Within Boltzmann equation in r²SCAN+U, AgCuRh2O4 (P-6m2) (temperature: 300) is found to have a mean phonon thermal conductivity κph at 300 K calculated using r2SCAN with a Hubbard U correction of 55.4 W m-1 K-1, a lattice thermal conductivity along the least conductive direction at 300 K (BTE, r2SCAN+U) of 36.57 W m-1 K-1, a ratio of maximum to minimum directional lattice thermal conductivity at 300 K from the Boltzmann transport equation with r2SCAN+U of 1.77, a mean phonon Γ/ω at 300 K (r2SCAN+U BTE) of 0.59 % and a wave-like tunneling fraction of the lattice thermal conductivity at 300 K from the Boltzmann transport equation with r2SCAN+U of 0.14 %.

Within DFT-r2SCAN, LaYTc2O10 (P-4m2) is found to have an average volume per atom of 17.0 A^3/atom.

Within DFT-r2SCAN, LiTi6N8 (Fm-3m) is found to have a mass density of 4.70 g/cm^3, a signed distance to the hull of all other phases (positive above) of 183 meV atom⁻¹, a cohesive energy Ec of 6.08 eV/atom and a total density of states (TDOS) at EF of 0.24 per eV per atom.

Hf5N4 (P-3m1) was studied in r²SCAN, for the best-conducting or the mean polarisation (remark: above a zero of ε1 at 3.50 eV that is too damped to count), where its first plasmon energy Ep (best-conducting or mean polarisation) equals 18.63 eV.

Within r²SCAN with the gap of HSE06, with independent particles, AgScGeSe3 (R3m) is found to have a largest principal refractive index at 1550 nm of 3.07.

Föppl-structure lithium peroxide was studied in DFT-HSE06, where its calculated minimum direct energy gap equals 4.28 eV. Experiment gives Li2O2 (P63/mmc) an optical gap of 3.0 eV (powder, 295 K, UV/Vis diffuse reflectance).

Within r²SCAN+DMFT at 600 K, cubic perovskite barium ruthenate (Pm-3m) (double counting: following, bands: r2scan, kelvin: 600) is found to have a relative change in resistivity for a tenfold reduction in the assumed scattering rate of 30 % and a paramagnetic DMFT electronic thermal conductivity at 600 K of 7.7 W m-1 K-1.

Within DFT-HSE06, BaZnPF (P4/nmm) is found to have an E_f of -2.03 eV/atom.